DFT results

stishovite (SiO2) in P4_2/mnm | HISS | computed largest energy gap near the Fermi level 9.526 eV | computed highest occupied to lowest unoccupied eigenvalue gap 9.526 eV [measured: optical gap = 8.75 eV (single crystal, 290 K, optical absorption threshold)]
MgAu5Bi in P4/mmm, Li substituting for Au (12-fold site), 1 in 20 | DFT (r2SCAN) | average DOS within approximately ±0.4 eV of the Fermi level 0.340 states/eV per atom
tetragonal Ti5WCo4 in P4/mmm | DFT (PBEsol) | bulk modulus 195 GPa
orthorhombic CsGeSb in Cmc2_1 | hybrid DFT (HSE06) | computed band-gap energy 0.49 eV
(10-10)-oriented trigonal PdNiIn3 surface in P-3m1, 11.5 Å slab | hybrid DFT (HSE06) | computed band-gap energy 0.00 eV
tetragonal In6TeSe2S12 in I4/m | LMBJ | orientationally averaged effective hole mass (harmonic average) 2.350 m_0
orthorhombic Sr4MoVO8 in Cmmm, neutral Sr vacancy (site 2 of 2), 28-site supercell | DFT (r2SCAN) | average DOS within approximately ±0.4 eV of the Fermi level 0.245 states/eV per atom | max. atomic spin moment m_s 1.109 Bohr magnetons
tetragonal LaIr2Zn2B in P4/mmm, neutral La vacancy, 24-site supercell | hybrid DFT (HSE06) | average DOS within approximately ±0.4 eV of the Fermi level 0.310 states/eV per atom
PtAu8 in I4/mmm, (001) surface, 6.1 Å film | DFT (r2SCAN) | average nearest-neighbor distance 2.842 Å | z_max − z_min of the slab's atomic positions 4.144 Å | separation of the closest pair of atoms 2.812 Å
tetragonal ordered Ta0.875Nb0.125 in I4/mmm, Zr-for-Ta substitution (site 1 of 3), Zr doping level: 14.3% | PBEsol+DMFT | largest persistent d-electron local moment in the paramagnet 0.142 Bohr magnetons | largest instantaneous d-shell magnetic moment 1.745 Bohr magnetons
YbCuSb in P63mc, (11-20) surface, 8.9 Å film | DFT (r2SCAN) (remark: 4f levels left out) | electron affinity 3.20 eV
hexagonal MoAl5 in P6_322, vanadium-for-Mo substitution, on 1 of 6 sublattice sites | rVV10 (remark: doubtful: it includes the strain energy of another functional's geometry) | substitution energy E_sub 0.43 eV
ilmenite-type ZnGeO3 in R-3 | DFT (r2SCAN) | lattice parameter a 4.966 Å | c lattice constant 13.85 Å [measured: a = 4.957, c = 13.86 Å (ilmenite type, high-pressure phase)]
monoclinic BaMg7Al5 in Cm, neutral Mg vacancy (next to 6 Al, 1 Ba and 7 Mg), pure-element reservoirs, 26-atom supercell | MS0 (remark: doubtful: it includes the strain energy of another functional's geometry) | E_form 0.99 eV
orthorhombic InB4Sb5 in Imm2 | DFT (r2SCAN) | average DOS within approximately ±0.2 eV of the Fermi level 0.071 states/eV per atom
Ga5Al3P2As6 in Pm, neutral P vacancy (next to 2 Al and 2 Ga), 32-atom cell | DFT (LDA) (remark: doubtful) | total spin moment per cell 0.317 Bohr magnetons | max. atomic spin moment m_s 0.029 Bohr magnetons
orthorhombic Ru3RhCo5 in Fmm2 | DFT (r2SCAN) | E_form 0.15 eV per atom
ZrTiB in Cm | DFT (PBEsol) | bulk modulus 139 GPa
(11-20)-oriented hexagonal SrAuAs surface in P-6m2, 4.4 Å slab | N12-SX (remark: doubtful: this k-mesh is coarse for a metal) | electron affinity 2.51 eV
trigonal WMoAl2N4 in P3m1 | DFT (r2SCAN) | E_form -0.85 eV per atom
tetragonal Ca2Ag5Zn2 in P4/mmm, neutral Zn-on-Ca antisite (12-fold site), pure-element reservoirs, 36-atom supercell | PET-OMAD-S (machine-learned potential) | E_form 0.58 eV
ScIrCoGa in F-43m, (110) surface, 12.9 Å film | DFT (r2SCAN) (remark: doubtful: the cells may be in different spin or electronic states, so their differences needn't come from the stated change) | average DOS within approximately ±0.2 eV of the Fermi level 0.516 states/eV per atom
orthorhombic MgNb2S4 in Pnnm | DFT (r2SCAN) | computed min. direct gap 1.129 eV
tetragonal MoPt9Cu2 in P4/mmm, neutral Pt vacancy (site 1 of 4), 48-site supercell | DFT (PBEsol) | average DOS within approximately ±0.4 eV of the Fermi level 0.976 states/eV per atom